Calculated properties

tetragonal LaYSiS5 (P4/nmm); r²SCAN+rVV10; average volume per atom 21.1 Å3/atom
tetragonal CuPdO2 (I4122); r²SCAN+U; average volume per atom 11.6 Å3/atom
rhombohedral Zn3WO6 (R-3); r²SCAN; average volume per atom 11.1 Å3/atom
tetragonal Sc3Ge2 (P4/mbm); r²SCAN; average volume per atom 20.0 Å3/atom
tetragonal Ba4P2Te (I-42d); r²SCAN+rVV10; average volume per atom 35.4 Å3/atom
α-quartz-type FePO4 (P3121); r²SCAN+U; average volume per atom 13.8 Å3/atom [experiment: volume = 13.66 Å³/atom (293 K, diffraction)]
monoclinic Ni3ScF15 (C2), treated as non-magnetic; r²SCAN; average volume per atom 11.5 Å3/atom
cubic HfFeCu2 (Fm-3m); r²SCAN; average volume per atom 14.3 Å3/atom